Simulation summary

* ZnCd$_{2}$Se$_{3}$ [P3m1]: DFT-LDA bulk modulus B 60 GPa
* CO2 [P3221], at 4 GPa: MACE-MPA-0 (machine-learned potential) cell volume per atom 7.2 Å³ per atom [experiment: CO2 (Pa-3) at ambient pressure: volume = 14.82 Å³/atom (150 K, diffraction)]
* RbPb2AsBr2 [P-6m2]: GGA-PBE C$_{44}$ 14.81 GPa, isotropic Poisson ratio (VRH) 0.299, aggregate compressional wave velocity V$_{P}$ 2.674 km/s, aggregate shear-wave velocity V$_{S}$ 1.431 km/s, θ$_{D}$ from elastic constants 145.8 K
* GaInN$_{2}$ [P$\bar{4}$m2]: GW (G0W0@PBE) computed band gap 0.79 eV [experiment: In0.5Ga0.5N (alloy, wurtzite, P63mc): band gap = 1.75 eV (film, 295 K, optical absorption)]
* MgO, nanosheet: DFT-LDA computed minimum direct band gap 3.634 eV
* MgLiAs [F$\bar{4}$3m], uniaxially strained by +0.75% along [001]: SevenNet-l3i5 (machine-learned potential) cell volume per atom 20.1 Å³ per atom
* Ge$_{2}$BiSb$_{3}$Te$_{8}$, nanosheet: GLLB-SC computed band gap 0.65 eV
* PdPt2Co3O6 [C2/m], at 16 GPa: WC N(E) within ~0.4 eV of E$_{F}$ 0.245 states/eV per atom
* SrTaSbO6 [F-43m]: SevenNet-0+D3(BJ) (machine-learned potential) G$_{H}$ 104.9 GPa, polycrystalline Young's modulus (Hill) 265.3 GPa, C$_{11}$ 403.6 GPa, C$_{12}$ 80.34 GPa, C$_{44}$ 77.97 GPa, isotropic Poisson ratio (VRH) 0.265
* Li$_{2}$SbAsO$_{6}$ [R$\bar{3}$], 100% unlike-species pairs, R$\bar{3}$ ordering: SCAN (remark: doubtful) orientationally averaged effective hole mass (harmonic average) 3.233 m_e
* Al$_{2}$O$_{3}$ [R3m]: PW91 orientationally averaged effective hole mass (harmonic average) 0.774 m_e
* ZrHfPb$_{2}$O$_{6}$ [P4/mmm], at p = 9 GPa: r2SCAN meta-GGA computed minimum direct band gap 2.933 eV
* Lu-123 (Cu$_{3}$Ba$_{2}$LuO$_{7}$): GGA-PBEsol (remark: doubtful) N(E) within ~0.4 eV of E$_{F}$ 0.317 states/eV per atom
* Zn6SeTe5 [P3m1], +1% uniaxial strain along [1-100]: r2SCAN meta-GGA computed minimum direct band gap 1.181 eV
* VTaSe$_{2}$Te$_{2}$ [P$\bar{6}$m2], cell parameters taken from TaNbSe$_{2}$Te$_{2}$: PBE+D3(BJ) average nearest-neighbour interatomic distance 2.659 angstrom, mean V-site bond distance (CN = 6) 2.542 angstrom
* SnNiO$_{3}$ [R$\bar{3}$]: PBEsol+U largest on-site spin moment 1.712 μB